Simulation summary

## TaNbWSe5S in Cm
PBE+D3(BJ) results
average bond length from S to its 3 closest atoms: 2.443 Å
average bond length from Se to its 3 closest atoms: 2.576 Å

## CuPt-ordered In2PAs in R3m, neutral As interstitial, 28-atom cell, from the pure elements
MACE-MPA-0+D3(BJ) (machine-learned potential) results
formation energy: 2.1 eV

## trigonal Pt2S3Te in P3m1, neutral platinum monovacancy (V_Pt) (next to 3 S and 3 Te), 24-atom simulation cell, with respect to the elemental phases
SevenNet-0 (machine-learned potential) results
remark: doubtful: it includes the strain energy of another functional's geometry
formation energy: 1.5 eV

## hexagonal MoTaTe4 in P-6m2, neutral tellurium monovacancy (V_Te) (next to 3 Mo), 24-atom simulation cell, with respect to the elemental phases
revPBE results
remark: doubtful: it includes the strain energy of another functional's geometry
formation energy: 2.6 eV

## orthorhombic Li3NbTe2S2 in Cmm2
PBE+D2 results
energy relative to the composition-weighted average of Li3NbS4 and Li3NbTe4 in their P-43m forms: -4.667 meV atom⁻¹

## monoclinic W3MoSeS5Te2 in Pm
PET-OMat-S+D3(BJ) (machine-learned potential) results
formation energy: -0.7 eV per atom

## rhombohedral In4GaTe5 in R-3m
PW91 results
formation energy: -0.3 eV per atom

## antifluorite Li2Te, substitutional arsenic impurity at the tellurium site (As_Te), dopant: As, 25%
HSEsol results
calculated largest energy gap near the Fermi level: 2.489 eV
calculated energy gap between occupied and unoccupied states: 0.000 eV

## HfTiS2Se2 in Pm, sheet, 1 layer
LDA results
remark: doubtful
N(E) within ~0.2 eV of EF: 0.144 states/eV per atom

## LuAlO3 in R3c, neutral Lu vacancy, 40-atom cell
PBEsol results
remark: doubtful
cell spin magnetic moment: 2.97 μB
maximum local spin moment: 0.334 μB

## monoclinic AlB3N2P2(010) slab in Cm, t_film = 7.6 Å
PBEsol results
VBM depth below vacuum: 4.9 eV

## NiSbS in P213
MACE-MPA-0 (machine-learned potential) results
volume: 18 Å^3/atom
observed: volume 17.41 Å³/atom (diffraction)

## tetragonal NiCuAl2 in P4/mmm, neutral antisite nickel on the aluminum sublattice (Ni_Al), 32-atom simulation cell, with respect to the elemental phases
PBE results
formation energy: 0.3 eV

## hexagonal MoSn2(0001) slab in P6_222, t_film = 4.9 Å
PET-MAD-S 1.6+D3(BJ) (machine-learned potential) results
surface energy γ: 1.6 J m-2

## trigonal Zn2SeTe(11-20) slab in P3m1, t_film = 10.3 Å
PBEsol results
calculated energy band gap: 1.6 eV
observed: bulk ZnSe0.5Te0.5 (alloy, F-43m): band gap 2.12 eV

## orthorhombic MgCd3O4(010) slab in Amm2, t_film = 8.7 Å
PBE+D3(BJ) results
VBM depth below vacuum: 5.3 eV